Cs3Sb2I9 [No. 164] by SCAN -> volume 46.6 Å³/atom [experiment: volume 46.04 Å³/atom (diffraction)]